Calculated properties

crystal, space group, system, functional, remark, result, measured
Ba2Mg2Au2SiGe3, C2, -, GGA-PBEsol, doubtful: it relaxed to a cell whose proportions differ from the given one's by over 8%, enthalpy of formation -0.55 eV/atom, -
FeNi2GeO6, "R3, rhombohedral", "neutral missing iron atom, 40-atom cell, from the pure elements", MS1, doubtful: it includes the strain energy of another functional's geometry, E_form 3.65 eV, -
InGa2NAs2, "Imm2, orthorhombic", -, DFT-LDA, -, enthalpy of formation -0.16 eV/atom, -
MoReS3Te, "Pm, monoclinic", "sheet, 3 layers", r2SCAN+D3(BJ), -, cleavage energy 0.52 J/m^2, -
LuZnSn2, P4/nmm, -, HSE, -, density of electronic states g(E) within roughly 0.2 eV on either side of the Fermi level 0.338 states/eV per atom, -
LiUN2, I41/amd, -, SevenNet-l3i5 (machine-learned potential), -, volume 13.2 Å^3/atom, volume 13.31 Å³/atom (diffraction)
Ge3SiC, "Cm, monoclinic", "substitutional nitrogen impurity at the carbon site (next to 3 Ge and 1 Si), 1 in 6", HSE12, -, density of electronic states g(E) within roughly 0.4 eV on either side of the Fermi level 0.077 states/eV per atom, -
Ti2CSi MAX phase, -, "substitutional gallium impurity at the silicon site, 1 in 8", DFT-LDA, -, density of electronic states g(E) within roughly 0.4 eV on either side of the Fermi level 0.375 states/eV per atom, -
In4Ga3P2As5, "R3m, rhombohedral", "neutral missing arsenic atom (site 1 of 5), 42-atom cell", DFT-LDA, "doubtful: the moment doesn't fit the electron count, so bands are partly filled on this k-mesh", net spin magnetic moment per cell 0.700 Bohr magnetons; largest local spin magnetic moment μ_spin 0.146 Bohr magnetons, -
CmPd3(111) surface, "Pm-3m, cubic", 9.4 Å film, r²SCAN, not the ground state; doubtful: it includes the strain energy of another functional's geometry, surface energy σ 1.36 J/m^2, -
Sc2Se2Te, "Immm, orthorhombic", -, HSE, -, compression modulus 46 GPa, -
SrSnTeO6(11-20) surface, "P312, trigonal", 5.3 Å film, GGA-PBEsol, -, valence band maximum below the vacuum level 6.26 eV, -
Y3PtAl3Ge2, P-62m, "(10-10) surface, 12.0 Å film", MACE-MPA-0 (machine-learned potential), -, surface energy σ 1.12 J/m^2, -
CaAu3Al7, R-3c, "neutral Ca vacancy, 44-atom cell, from the pure elements", r²SCAN, -, E_form 3.10 eV, -
Zn2HfO4, Imma, "neutral Hf vacancy, 28-atom cell", HSE, -, calculated largest eigenvalue gap in the neighborhood of the Fermi level 1.985 eV; calculated HOMO-LUMO gap 0.000 eV; net spin magnetic moment per cell 4 Bohr magnetons; largest local spin magnetic moment μ_spin 0.751 Bohr magnetons, -
V4O2HF7, P1, -, HSE, -, largest local spin magnetic moment μ_spin 1.994 Bohr magnetons, -
NbTi3O8, Pmm2, -, DFT-LDA, -, density of electronic states g(E) within roughly 0.4 eV on either side of the Fermi level 0.497 states/eV per atom, -
ScZr2Rh4Zn(11-20) surface, "R-3m, rhombohedral", 9.0 Å film, HSE, -, calculated energy band gap 0.00 eV, -
Sr2Ti2Bi2OF2, I4/mmm, -, r²SCAN, -, density of electronic states g(E) within roughly 0.2 eV on either side of the Fermi level 0.409 states/eV per atom, -
AuAg3(010) surface, "C2/m, monoclinic", 5.7 Å film, DFT-LDA, -, density of electronic states g(E) within roughly 0.2 eV on either side of the Fermi level 0.324 states/eV per atom, -
WCr8, I4/mmm, "(110) surface, 18.2 Å film", TASK, -, work function 4.43 eV, -
V5W4Ru, -, "(101) film, about 9 Å thick ({510} on the underlying cubic axes), with Ta for the outermost V", GGA-PBEsol, -, calculated energy band gap 0.00 eV, -
HfZrAl, P63/mmc, -, r2SCAN-L, -, density of electronic states g(E) within roughly 0.4 eV on either side of the Fermi level 0.878 states/eV per atom; enthalpy of mixing ΔH_mix from the P63/mmc end members Zr2Al and Hf2Al 8.399 meV per atom, -
Ta3In, "Pm-3n, cubic", "neutral missing tantalum atom, 32-atom cell, Ta-rich", HSE, doubtful: it includes the strain energy of another functional's geometry, E_form 1.87 eV, -
Bi4Si3O12, "I-43d, cubic", -, r2SCAN+D3(BJ), -, calculated largest eigenvalue gap in the neighborhood of the Fermi level 4.599 eV; calculated HOMO-LUMO gap 4.599 eV, "optical gap 4.35 eV (single crystal, transmission cut-off wavelength)"
Fr2MoOCl5(100) surface, "I4mm, tetragonal", 3.6 Å film, r²SCAN, -, surface energy σ 0.14 J/m^2, -
GeSe2, "Fdd2, orthorhombic", -, GAM, -, volume 30.5 Å^3/atom, -
Hf5AgSn3, P63/mcm, "neutral Hf-on-Ag antisite, 36-atom cell", r²SCAN, -, average outward displacement of the defect's nearest neighbors 0.089 angstrom; maximum displacement of a host atom from its unrelaxed position 0.149 angstrom, -
RaB2SnO6, "R-3, rhombohedral", "neutral missing tin atom, 40-atom cell", HSE, doubtful: the cell's symmetry or starting geometry may have kept it from a lower structure, calculated HOMO-LUMO gap 0.000 eV, -
HfB, Cmcm, "(001) surface, 11.2 Å film", HSEsol, -, calculated energy band gap 0.00 eV, "bulk HfB (phase not stated): band gap 0 eV (a metal, no gap)"
Ti4Al3, "Cmmm, orthorhombic", "neutral missing aluminum atom, 28-atom cell", DFT-LDA, -, density of electronic states g(E) within roughly 0.4 eV on either side of the Fermi level 0.821 states/eV per atom, -
beta-U3O8, -, "substitutional erbium impurity at the uranium site (site 1 of 3), 1 in 12", MACE-MPA-0 (machine-learned potential), -, substitutional energy -0.46 eV, -